* inverse spinel NiFe₂O₄ (space group Imma): PBE0 spin moment of Ni 1.67 μB, spin moment of Fe 4.00 μB [experiment: NiFe2O4 (Fd-3m): ordered moment = 2.22 μB (for Ni, octahedral site, neutron diffraction); NiFe2O4 (inverse spinel, Fd-3m): ordered moment = 4.86 μB (for Fe, tetrahedral A site, neutron diffraction)]
* perovskite KNiF3 (space group Pm-3m): MS2 spin moment of Ni 1.66 μB [experiment: ordered moment = 1.9 μB (perovskite, for Ni, neutron diffraction)]
* Yb₂Ni₁₂P₇ (ytterbium nickel phosphide) (space group P6̄): RPBE spin moment of Ni 0.00 μB
* BaNiF₄ (barium nickel fluoride) (space group Cmc2₁): hybrid DFT (HSE06) spin moment of Ni 1.74 μB [experiment: ordered moment = 2 μB (for Ni, roughly, at 4.2 K, by neutron diffraction, on a powder)]
* Heusler Ni₂TiGa (space group Fm3̄m): HSE06+D3 spin moment of Ni 0.22 μB, spin moment of Ti 0.18 μB
* CdCl2-type NiI₂: r²SCAN0 spin moment of Ni 1.64 μB [experiment: ordered moment = 1.6 μB (for Ni, at 4.2 K)]
* ilmenite-type NiTiO₃: DFT-PBEsol spin moment of Ni 1.45 μB [experiment: ordered moment = 2.2 μB (trigonal, for Ni, 4.2 K)]
* Heusler Ni₂HfAl (space group Fm3̄m): DFT-PBEsol spin moment of Ni 0.00 μB
* pyrite-type NiS2 (space group Pa-3): MS2 spin moment of Ni 1.36 μB [experiment: ordered moment = 1.17 μB (for Ni)]
* Nd₃Ni₁₃B₂ (neodymium nickel boride) (space group P6/mmm): optB86b-vdW (remark: 4f moments left out) spin moment of Ni 0.25 μB
* NiPS3 (space group C2/m): DFT-PBEsol spin moment of Ni 1.00 μB [experiment: ordered moment = 1.05 μB (monoclinic layered honeycomb, for Ni, quoted from earlier experiment)]
* dwornikite (NiSO₄·H₂O): DFT (r2SCAN) spin moment of Ni 1.69 μB
* infinite-layer LaNiO₂: rVV10 spin moment of Ni 0.70 μB
* Ni3V2O8 (space group Cmce): optB86b-vdW spin moment of Ni 1.45 μB [experiment: ordered moment = 2.4 μB (single crystal, for Ni, 0.1 K, single-crystal neutron diffraction)]
* CdCl2-type NiCl₂: LAK spin moment of Ni 1.66 μB [experiment: ordered moment = 2.11 μB (for Ni)]
* L21 Ni₂ZrAl: RPBE spin moment of Ni 0.00 μB